Calculated properties

When silicon diarsenide (Pnma) is calculated with r2SCAN+D4, the ΔEf is -0.11 eV/atom. Experimentally, SiAs2 (Pbam) has a formation enthalpy of -11.1 kJ/mol (298 K, direct synthesis drop calorimetry).

We ran r²SCAN on La2NiZn (Amm2) and found that its ΔEf is -0.26 eV/atom.

When VSiO3 (C2/c) is calculated with r²SCAN, the largest local moment is 2.21 μ_B, the net magnetization is 0.00 T and the E(lowest non-FM order) − E(FM) is -195 meV per magnetic atom.

When ThCu4Al8 (I4/mmm) is calculated with r2SCAN, from the Fermi surface, the directionally averaged Drude plasma energy is 4.28 eV.

When Ca3LaCr2Ti2O12 (P1) is calculated with r2SCAN+U, the calculated density is 4.83 g/cm3 and the energy above the lowest-energy combination of other phases is 14 meV per atom.

We ran r²SCAN on the (101) face of CaIrIn4 (Pmma) and found that its vacuum work function is 3.81 eV.

We ran r²SCAN on YIn(PO4)2 (I-4m2) and found that its net magnetic moment μ is 0.00 μB per atom.

We ran r2SCAN+rVV10 on Y2CuTe (Cmcm) and found that its V/N is 25.2 Å3/atom.

When vanadium disulfide (P-6m2) is calculated with r2SCAN+rVV10 (remark: the magnetic order is undecided), the net magnetic moment μ is 0.00 μB per atom.

When Ba4Sn2Bi5 (P2/m) is calculated with r2SCAN+rVV10, the resistivity × mean free path (ρλ) is 27.5 10⁻¹⁶ Ω m², the ρλ along the best axis is 21.7 10⁻¹⁶ Ω m², the product of bulk resistivity and mean free path along the least favourable axis is 45.8 10⁻¹⁶ Ω m² and the signed spin polarisation of the current (majority +, minority −) is 0.00 %.

When SrBi2O4 (C2/m) is calculated with r2SCAN+rVV10, the ΔEf is -1.90 eV/atom.

When Ta3O8 (Pmc21) is calculated with HSE, the V/N is 13.4 Å3/atom. In the lab, Ta3O8 (Pmma) shows a volume of 13.02 Å³/atom (diffraction).

We ran r²SCAN on the (211) face of Cu8Ga (I4/mmm) and found that its vacuum work function is 4.45 eV.

When MgInBr3 (Pnma) is calculated with r²SCAN, the high-frequency dielectric constant ε∞ (r2SCAN) is 4.53.

When CaYIn (P63/mmc) is calculated with r²SCAN, the ΔEf is -0.51 eV/atom.

When SrAlGe (P-6m2) is calculated with r²SCAN, the calculated density is 4.07 g/cm3, the energy above the lowest-energy combination of other phases is -2 meV per atom, the cohesive energy (E_coh) is 3.65 eV/atom and the total density of states (TDOS) at EF is 0.39 per eV per atom.

When SrCu2O2 (I41/amd) is calculated with r²SCAN, the calculated density is 5.61 g/cm3, the energy above the lowest-energy combination of other phases is 29 meV per atom and the cohesive energy (E_coh) is 4.58 eV/atom. In the lab, it shows a density of 5.51 g/cm³ (single crystal, direct density measurement).

When Sr3CaHf4O12 (Pm) is calculated with PBE0, the net magnetic moment μ is 0.00 μB per atom.

We ran r²SCAN on Ga4As3P (P-43m) and found that its calculated band gap Eg is 1.28 eV. Experimentally, Ga4As3P (alloy, F-43m) has a band gap of 1.72 eV (film, photoluminescence).

When Li5Ni3Ti2O10 (P-1) (temperature: 300) is calculated with HSE, the four-phonon scattering rate normalized to the total rate for heat-carrying phonons at 300 K (BTE at the HSE06 level) is 9.3 % and the HSE06 BTE mean free path Λ50 at 50% thermal conductivity accumulation at 300 K is 30.7 nm.

We ran r2SCAN+rVV10 on La4ThBi5 (I4/m) and found that its ΔEf is -1.21 eV/atom.

We ran r2SCAN+U on Bi2FeO6 (P321) and found that its ΔEf is -1.24 eV/atom.

When Sc4CdZn3 (P4/mmm) is calculated with r²SCAN, the ΔEf is -0.39 eV/atom.

When Cd5SeS4 (I-4) (temperature: 600, bands: hse06, carriers: holes, doping: 19) is calculated with strained cells' stresses (r2SCAN+rVV10), the longitudinal modulus M passed to AMSET is 82 GPa.